{"compound": "Pd2AgLi", "space_group": "Fm-3m", "method": "PET-OMat-S (machine-learned potential)", "formation energy per atom [eV atom⁻¹]": -0.22}
{"compound": "hexagonal MoSSe", "space_group": "No. 186", "method": "LDA+SOC", "calculated minimum direct energy gap [eV]": 1.607}
{"compound": "ZnGeN2", "space_group": "P-6m2", "system": "at 1 GPa", "method": "r2SCAN+rVV10", "calculated VBM–CBM gap [eV]": 0.00, "measured": "ZnGeN2 (Pna21) at ambient pressure: band gap = 3.4 eV (direct)"}
{"compound": "hexagonal TaCu₅", "space_group": "No. 182", "method": "PBEsol", "remark": "doubtful: it includes the strain energy of another functional's geometry", "formation energy per atom [eV atom⁻¹]": 0.16}
{"compound": "monoclinic Cd₅ZnSSe₅", "space_group": "No. 6", "system": "[010] axis strained by +3.6%, remaining dimensions unchanged", "method": "Stillinger-Weber (force field)", "E(ε) − E(0) [meV/atom]": 10.77, "stress along the uniaxial loading direction (positive for tension) [GPa]": 3.579}
{"compound": "rhombohedral MgAl₂HfO₆", "space_group": "No. 155", "method": "HSE06@PBE", "calculated VBM–CBM gap [eV]": 5.55}
{"compound": "Pb2SeTe", "space_group": "Pm", "system": "-3% biaxial strain in the (010) plane", "method": "r2SCAN", "effective mass of electrons [m₀]": 0.16}
{"compound": "tetragonal VO", "space_group": "No. 139", "system": "P = 4 GPa", "method": "rSCAN", "net magnetic moment μ [Bohr magnetons per atom]": 0.00}
{"compound": "TaSi3C2Ge2", "space_group": "Pm", "system": "-0.8% uniaxial strain along [100]", "method": "PW91", "N(E) within ~0.2 eV of EF [states/eV per atom]": 0.171}
{"compound": "orthorhombic GeZrO₄", "space_group": "No. 65", "method": "r2SCAN", "polycrystalline shear wave velocity [km s⁻¹]": 4.470, "θD from elastic constants [K]": 664.4}
{"compound": "YSc2Ga3N6", "space_group": "P3m1", "method": "HSEsol", "calculated minimum direct energy gap [eV]": 2.363}
{"compound": "tetragonal KBaTi₂O₆", "space_group": "No. 123", "system": "(001) biaxial strain, ε = +1.6%", "method": "LDA", "volume [Å3/atom]": 12.3}
{"compound": "Ag2TaNbO6", "space_group": "R3", "system": "+4.5% biaxial strain in the (0001) plane", "method": "PBE", "calculated minimum direct energy gap [eV]": 1.869}
{"compound": "trigonal HgZnS₂", "space_group": "No. 156", "system": "[0001] axis strained by +1.6%, remaining dimensions unchanged", "method": "PW91", "min. optical phonon freq. at Γ (imag. as negative) [1/cm]": 44.66}
{"compound": "tetragonal SrCaO₂", "space_group": "No. 123", "method": "PBEsol", "volume [Å3/atom]": 15.3}
{"compound": "orthorhombic Cd₃CTe", "space_group": "No. 47", "method": "MACE-MPA-0 (machine-learned potential)", "remark": "doubtful: it relaxed to a cell whose proportions differ from the given one's by over 8%", "formation energy per atom [eV atom⁻¹]": 0.53}
{"compound": "rutile-type SiO₂", "method": "AM05", "volume [Å3/atom]": 7.9, "measured": "volume = 7.75 Å³/atom (diffraction)"}
{"compound": "Li2ZnGeO4", "space_group": "C2/m", "method": "PBEsol", "unit-cell parameter a [angstrom]": 9.743, "unit-cell edge length b [angstrom]": 2.907, "c lattice constant [angstrom]": 5.134, "mass per unit volume [g/cm3]": 5.031, "average nearest-neighbor distance [angstrom]": 1.967, "cell angle beta (conventional cell) [degrees]": 101.4}
{"compound": "orthorhombic MnSiN₂", "space_group": "No. 33", "system": "strained +4.5% in shear between [100] and [001]", "method": "PBE", "net magnetic moment μ [Bohr magnetons per atom]": 0.00}
{"compound": "6H-CdI₂", "space_group": "No. 164", "method": "LDA", "calculated minimum direct energy gap [eV]": 2.109, "measured": "CdI2 (P63mc): smallest direct gap = 3.8 eV (at an unstated temperature, by optical reflectivity, on a single crystal)"}
{"compound": "ZrTi3N4", "space_group": "Imma", "method": "PET-OMAD-S (machine-learned potential)", "formation energy per atom [eV atom⁻¹]": -1.91}
{"compound": "cubic Mn₃ZnTe₄", "space_group": "No. 215", "method": "PBEsol", "N(E) within ~0.2 eV of EF [states/eV per atom]": 0.386, "spin polarisation in the vicinity of the Fermi level [%]": -60.59, "largest atomic spin magnetic moment [Bohr magnetons]": 4.155}
{"compound": "trigonal Zr₃CN₂", "space_group": "No. 164", "system": "(112̄0) in-plane biaxial strain of +1.5%, no out-of-plane cell relaxation", "method": "PBE", "calculated VBM–CBM gap [eV]": 0.00}
{"compound": "tetragonal Cu₂MnGaTe₄", "space_group": "No. 82", "system": "(001) biaxial strain, ε = +0.8%", "method": "PET-OMat-S (machine-learned potential)", "E(ε) − E(0) [meV/atom]": 0.476, "avg. in-plane stress (+ = tension) [GPa]": 0.343}
{"compound": "tetragonal CdZn₂Te₃", "space_group": "No. 119", "system": "strained +4.5% in shear between [001] and [110]", "method": "PBEsol", "min. optical phonon freq. at Γ (imag. as negative) [1/cm]": 37.23}
{"compound": "TaCr2", "space_group": "P63/mmc", "method": "r2SCAN", "remark": "without LO-TO splitting", "ω_max(Γ) [1/cm]": 393}
{"compound": "rhombohedral TiSn₃S₈", "space_group": "No. 166", "system": "with the lattice vectors of HfSn₃S₈", "method": "B3LYP", "calculated VBM–CBM gap [eV]": 1.65}
{"compound": "Ta5V3N8", "space_group": "Fmm2", "system": "+1.12% shear strain between [001] and [100]", "method": "r2SCAN", "N(E) within ~0.4 eV of EF [states/eV per atom]": 0.093, "E(ε) − E(0) [meV/atom]": 0.940, "shearing stress [GPa]": 2.667}
{"compound": "rhombohedral Bi", "space_group": "R-3m", "system": "-0.75% biaxial strain in the (0001) plane", "method": "PET-MAD-S 1.6 (machine-learned potential)", "min. optical phonon freq. at Γ (imag. as negative) [1/cm]": 89.10}
{"compound": "β-CrPO₄", "space_group": "No. 63", "system": "(001) biaxial strain, ε = +1.5%", "method": "PBE0", "remark": "not the ground state", "net magnetic moment μ [Bohr magnetons per atom]": 0.50}
{"compound": "bridgmanite (MgSiO₃)", "system": "under uniaxial strain of +0.75% in the [100] direction", "method": "HSE06@PBE", "calculated VBM–CBM gap [eV]": 7.73, "measured": "unstrained MgSiO3 (enstatite, Pbca): band gap = 8.8 eV (300 K, normal-incidence specular reflectance)"}
{"compound": "hexagonal WN₂", "space_group": "No. 194", "system": "under uniaxial strain of +1.2% in the [0001] direction", "method": "PBE", "static dielectric constant": 14.3}